## Mo₃W₄ (space group Fmm2), (001)-plane biaxial strain: -1.5%
PET-OMAD-S (machine-learned potential) results
atomic volume: 15.3 Å3/atom

## cubic NbSrO₃
PET-OMat-S (machine-learned potential) results
atomic volume: 13.7 Å3/atom
lab value: NbSrO3 (Pnma): volume 13.07 Å³/atom (diffraction)

## ordered W₀.₂₅Mo₀.₇₅Te₂ (space group P6̄m2), uniaxially strained by +2% along [11̄00]
rVV10 results
atomic volume: 26.9 Å3/atom

## Y3CdAlS7 (space group P63), +0.75% biaxial strain in the (0001) plane
PET-MAD-S 1.6 (machine-learned potential) results
atomic volume: 21.5 Å3/atom

## SnLi₈O₆ (space group R3̄), (101̄0)-plane biaxial strain: -2%
PET-OMat-S (machine-learned potential) results
atomic volume: 8.8 Å3/atom
lab value: unstrained SnLi8O6 (R-3): volume 8.77 Å³/atom (diffraction)

## NbW3O8 (space group Cmmm), +1.5% uniaxial strain along [001]
DFT (PBEsol) results
remark: doubtful: the cells may differ in a second way, such as a distortion that only some of them made, so their differences needn't come from the stated change
atomic volume: 11.3 Å3/atom

## TaWTiC₃ (space group P3m1), (0001)-plane biaxial strain: -0.5%
DFT (PBEsol) results
atomic volume: 10.3 Å3/atom

## Pb₃SnSe₄ (space group Cmmm), (001)-plane biaxial strain: -1.5%
CHGNet 0.3.0 (machine-learned potential) results
atomic volume: 29.2 Å3/atom

## Pt (space group Fm3̄m), at 5 GPa
rSCAN results
atomic volume: 15.1 Å3/atom
lab value: Pt (Fm-3m) at ambient pressure: volume 15.08 Å³/atom (diffraction)

## In (space group I4̄3d), (001)-plane biaxial strain: -2%
DFT (PBEsol) results
atomic volume: 25.6 Å3/atom
lab value: unstrained In (I4/mmm): volume 25.49 Å³/atom (diffraction)

## HfSi2O6 (space group C222)
DFT (PBE) results
atomic volume: 17.1 Å3/atom

## Zn₅Mg₂O₇ (space group R3m), at 16 GPa
DFT (r2SCAN) results
atomic volume: 10.8 Å3/atom